DFT results

Compound  Space group  Case  Method  Calculated band gap [eV]  experiment
delta-gallium(II) selenide  -  uniaxially strained by +0.5% along [11-20]  HSE06@PBE  1.64  GaSe (P63mc): band gap = 3.5 eV (film, 1 layer, 77 K, scanning tunnelling spectroscopy)
rhombohedral SnSi6Ge7  R3m  uniaxially strained by -1% along [0001]  PBE  0.00  -